Simulation summary

GW (G0W0@PBE) gives Zn2SSe (P3m1) (+2% biaxial strain in the (0001) plane) a calculated E_g (direct) of 2.395 eV.

Experimentally, unstrained BaZrO3 (cubic perovskite, Pm-3m) has a smallest direct gap of 4.89 eV (UV-visible transmittance). HSE06@PBE gives cubic BZO (+2.25% strain applied along the [001] axis) a calculated E_g (direct) of 5.197 eV.

GFN1-xTB (tight binding) gives GeSi3 (#156) (biaxial ε_∥ = +2.4%, (0001) plane) a calculated E_g (direct) of 0.449 eV.

HSE03 gives HgZnS2 (#156) a calculated E_g (direct) of 1.177 eV.

HSE06 predicts that InB2N2P (#156) has a calculated E_g (direct) of 1.256 eV.

When unstrained CuI (sphalerite, F-43m) is measured, the band gap is 2.95 eV (298 K, direct). PBE+D3 predicts that cuprous iodide (#156) (biaxial ε_∥ = +1%, (0001) plane) has a calculated E_g (direct) of 1.736 eV.

PBEsol predicts that a 2D slab of molybdenum ditelluride has a calculated E_g (direct) of 1.205 eV.

When AlGaO3 (alloy, R-3c) is measured, the band gap is 6.45 eV (film, XPS energy-loss onset). PBE predicts that AlGaO3 (#148) (biaxial ε_∥ = +1.5%, (0001) plane) has a calculated E_g (direct) of 3.864 eV.

HSE06@PBE predicts that CaSrHf2O6 (#38) has a calculated E_g (direct) of 5.726 eV.

HSE06@PBE gives Ga2S2Te (#109) (at p = 4 GPa) a calculated E_g (direct) of 2.797 eV.

Experiment gives GaAl3O6 (alloy, R-3c) a band gap of 7.88 eV (film, XPS energy-loss onset). PBEsol predicts that GaAl3O6 (R3) (+1.5% shear strain between [11-20] and [1-100]) has a calculated E_g (direct) of 4.824 eV.

HSE06 gives CdMgSSe (P3m1) (+0.5% uniaxial strain along [1-100]) a calculated E_g (direct) of 2.158 eV.